Simulation summary

omega-Nb (space group P6/mmm)
functional: GFN1-xTB (tight binding)
atomic volume: 19.9 Å³/atom
expt.: Nb (Im-3m): volume 18.56 Å³/atom (diffraction)

SiGe (space group Pmma)
functional: DFT (PBEsol)
atomic volume: 21.4 Å³/atom

galena (PbS) (space group Fm-3m), started as Pmmn
functional: r2SCAN+rVV10
atomic volume: 26.2 Å³/atom
expt.: volume 26.15 Å³/atom (diffraction)

Ti4NbN5 (space group R-3m), -0.75% uniaxial strain along [11-20]
functional: PET-MAD-S 1.6 (machine-learned potential)
atomic volume: 9.7 Å³/atom

cubic Ag2O (space group Pn-3m)
functional: PBE+D3(BJ)
atomic volume: 17.9 Å³/atom
expt.: volume 17.50 Å³/atom (diffraction)

K2TaNbO6 (space group R3m)
functional: PBE+U
atomic volume: 13.2 Å³/atom

GeSi7 (space group R3m)
functional: DFT (PBEsol)
atomic volume: 20.3 Å³/atom

Ta2O5 (space group Pmmn), -1.5% biaxial strain in the (001) plane
functional: DFT (PBE)
atomic volume: 13.9 Å³/atom
expt.: unstrained Ta2O5 (Pmmm): volume 12.73 Å³/atom (diffraction)